Lattice constant a: theory against experiment

matlockite-type BaClF (P4/nmm): calculated: HSE06 4.411 Å; PBEsol 4.359 Å; LDA 4.282 Å; PBE 4.431 Å; r2SCAN 4.4 Å | lab: 4.394 Å (PbFCl type)
YAg2 (I4/mmm): calculated: PBE0 3.736 Å; r2SCAN 3.715 Å; PBE 3.749 Å; HSE06 3.735 Å; PBEsol 3.672 Å | lab: 3.701 Å (MoSi2 type)
Li2AuGe (F-43m): calculated: PBE 6.254 Å; r2SCAN 6.17 Å; PBEsol 6.145 Å | lab: 6.17 Å (diffraction)
YbRh2 (Fd-3m): calculated: PBEsol 7.408 Å | lab: 7.432 Å (MgCu2 type, stoichiometric composition)
Heusler ZrCo2Sn (Fm-3m): calculated: PBEsol 6.202 Å | lab: 6.246 Å (polycrystal, powder XRD); 6.249 Å (298 K); 6.254 Å; 6.233 Å (diffraction)
BaCd11 (I41/amd): calculated: r2SCAN 12.06 Å | lab: 12.02 Å (BaCd11 type, X-ray diffraction)
YCo12B6 (R-3m): calculated: PBE 9.38 Å | lab: 9.435 Å (SrNi12B6 type, 298 K); 9.437 Å (SrNi12B6 type, 298 K); 9.443 Å (SrNi12B6 type, 298 K)
KCaCO3F (P-6m2): calculated: HSE06 5.119 Å; PBEsol 5.067 Å; r2SCAN 5.086 Å; PBE 5.16 Å | lab: 5.101 Å (295 K, diffraction); 5.097 Å
Tl3BO3 (P63/m): calculated: r2SCAN 9.319 Å | lab: 9.275 Å (diffraction)
ErGa2 (P6/mmm): calculated: PBEsol 4.362 Å | lab: 4.18 Å (diffraction)
double perovskite Cs2AgSbCl6 (Fm-3m): calculated: PBE 10.84 Å | lab: 10.713 Å (powder X-ray diffraction); 10.701 Å (powder X-ray diffraction); 10.664 Å (213 K, diffraction)
Cs2LiFeC6N6 (Fm-3m): calculated: PBEsol 10.44 Å | lab: 10.571 Å (diffraction)
K2H6PbO6 (R-3): calculated: HSE06 6.83 Å; r2SCAN 6.647 Å | lab: 6.625 Å (single crystal, single-crystal X-ray diffraction); 6.621 Å (diffraction)
LuPdSn (P-62m): calculated: PBEsol 7.453 Å | lab: 7.513 Å (Fe2P type)
La3Si2 (P4/mbm): calculated: LDA 7.77 Å; PBEsol 7.829 Å; HSE06 7.931 Å; PBE0 7.931 Å; r2SCAN 7.937 Å | lab: 7.87 Å
SmNi3Ge3 (I4/mmm): calculated: PBEsol 4.11 Å | lab: 4.066 Å (diffraction)